Crystal, Symmetry, System, Functional, Remark, Result, experiment
K2Te, Fm-3m, -, MS2, -, cell length a 8.159 Å, a = 8.168 Å (antifluorite)
Ag2Gd, No. 139, -, PBE, -, Gd spin moment 7.00 μ_B, -
palladium(II) selenide, No. 135, -, PBE+D3, -, cell length a 11.636 Å; cell parameter along the c axis 7.003 Å, "a = 11.565, c = 6.998 Å (153 K, diffraction)"
Sr2V3O18Se5, No. 62, -, PBEsol, -, V spin moment 0.64 μ_B, -
Cs2TeI6, Fm-3m, on the r2SCAN+rVV10 structure, DD-RSH-CAM with spin-orbit coupling, -, calculated band-gap energy 2.11 eV, optical gap = 1.59 eV (UV-vis reflectance)
zircon-type holmium orthophosphate, -, -, r2SCANh, -, cell length a 6.847 Å; cell parameter along the c axis 5.983 Å, "a = 6.877, c = 6.018 Å (diffraction)"
TiRu2Si, No. 225, -, optB86b-vdW, -, cell length a 5.970 Å, "a = 5.96 Å (L2_1, powder, XRD Rietveld refinement)"
strontium gallate, No. 14, -, revPBE+D3, -, enthalpy of formation -2.21 eV/atom, -
thorium oxide, No. 225, -, PBEsol, -, enthalpy of formation -3.96 eV/atom, "formation enthalpy = -1226.4 kJ/mol (fluorite, 298 K, combustion calorimetry)"
ZnNa2Ge2S6, No. 9, based on the r2SCAN crystal structure, G₀W₀@HSE06, -, calculated min. direct gap 4.41 eV, band gap = 3.25 eV
V2Ba2Te2O11, No. 11, -, HSE06, -, calculated band-gap energy 4.67 eV, -
MnP-type iridium monosilicide, No. 62, -, PBE0, -, enthalpy of formation -0.88 eV/atom, formation enthalpy = -133.89 kJ/mol
HgTlCl3, No. 62, -, revTPSS, -, cell length a 9.336 Å; length of lattice vector b 4.451 Å; cell parameter along the c axis 14.185 Å, "a = 9.16, b = 4.355, c = 14.04 Å (powder X-ray diffraction, on the paper's own axes)"
beta-lead difluoride, -, -, PBE0, without LO-TO splitting, highest Γ-point phonon frequency 243 cm⁻¹, "highest zone-centre phonon = 257 cm⁻¹ (300 K, Raman scattering)"
dipotassium sulfide, No. 225, -, r2SCAN+D3, -, cell length a 7.344 Å, "a = 7.406 Å (anti-fluorite, 298 K)"
Ta3N5, Cmcm, -, HSE06+D3, the highest polar mode's, TO(Γ) frequency 893 cm⁻¹, -
V2GeC MAX phase, -, -, AM05, "the same as without the splitting, since it is a metal in AM05", highest Γ-point phonon frequency including LO-TO splitting 707 cm⁻¹, -
Ce3Pd3Bi4, I-43d, -, r2SCAN+rVV10, -, volume per atom 25.3 Å^3/atom, -
Y-123 (Y-123), -, -, PBE+D3, -, cell length a 3.804 Å; length of lattice vector b 3.896 Å; cell parameter along the c axis 11.616 Å, "a = 3.812, b = 3.881, c = 11.63 Å (diffraction, on the paper's own axes)"
rock-salt calcium telluride, -, -, vdW-DF3-opt2, -, calculated min. direct gap 2.55 eV, -
spinel manganese thiochromite, -, -, rVV10, -, volume per atom 18.3 Å^3/atom, volume = 18.45 Å³/atom (diffraction)
hübnerite (manganese(II) tungstate), -, -, MS2, in its own antiferromagnetic order, magnetic moment per atom 0.00 Bohr magnetons per atom, -
half-Heusler SnIrMn, -, -, r2SCAN+D3, -, cell length a 6.111 Å, a = 6.182 Å (diffraction)
Al3Pt2, No. 164, -, r2SCAN+rVV10, -, volume per atom 15.8 Å^3/atom, -
Ga2Na2GeS6, No. 43, -, optB86b-vdW, -, enthalpy of formation -0.85 eV/atom, -
KVO3, Pbcm, -, revPBE+D3, -, ε(0) 11.1, "static permittivity = 9.5 (single crystal, along Z)"
CoFe2O4, Imma, -, LAK, -, volume per atom 10.7 Å^3/atom, -
Cs2ZnSn3Se8, P212121, -, r2SCAN0, -, enthalpy of formation -0.87 eV/atom, -
Sn2ZnK2Se6, No. 130, -, vdW-DF3-opt2, -, enthalpy of formation -0.71 eV/atom, -
tetragonal WSi2, I4/mmm, -, RPBE, -, cell length a 3.243 Å; cell parameter along the c axis 7.897 Å, "a = 3.211, c = 7.868 Å (C11)"
perovskite rubidium manganese trifluoride, No. 221, -, revPBE+D3, -, high-frequency dielectric constant 2.58, "electronic permittivity = 2.09 (single crystal, infrared reflectivity at room temperature)"
neodymium orthoferrite, No. 62, -, vdW-DF2, -, enthalpy of formation -2.67 eV/atom, formation enthalpy = -1362 kJ/mol (298.15 K)